formula  symmetry  system  functional  remark  volume [Å³ per atom]  observed
BAlN2  P3m1  -  PBEsol  -  8.2  -
SnSi7C4Ge4  P3m1  pressurized to 20 GPa  GFN1-xTB (tight binding)  doubtful: the cells may differ in a second way, such as a distortion that only some of them made, so their differences needn't come from the stated change  13.8  -
SnMn6Ge  P4/mmm  -  PBE  not the ground state  13.3  -
HfZnO3  R3c  biaxial ε∥ = -2%, (11-20) plane  PBE  -  11.6  -
BAl2AsSb2  P3m1  -  PET-OMAD-S (machine-learned potential)  -  23.1  -
WTiN2  R-3m  -  PBE  -  9.9  -
DyCaSrSbO6  F-43m  -  MACE-MPA-0 (machine-learned potential)  -  14.6  -
A15 vanadium-gallium  -  pressurized to 4 GPa  PBE  -  13.4  -
LaSc2AlN4  P2/m  -  PBEsol  -  12.6  -
Hf5S8Se2  P-3m1  -  PBE+D3(BJ)  -  22.1  -
CsCl-type CuGd  -  -  PET-OMat-S (machine-learned potential)  -  21.5  volume = 21.47 Å³/atom (diffraction)
PdCoFe2  P4/mmm  biaxial ε∥ = -4.5%, (001) plane  PET-OMat-S (machine-learned potential)  -  12.3  -
Ti3TaSi2Ge2  Pmmm  -  BLYP  -  16.8  -
VReS2Te2  P-6m2  -1.5% biaxial strain in the (0001) plane  PBE+D3(BJ)  -  18.3  -
Al2Ga3NP4  R3m  -  GFN1-xTB (tight binding)  -  20.3  -
Na2MnAlF7  Imma  -  PBE+U  -  13.2  -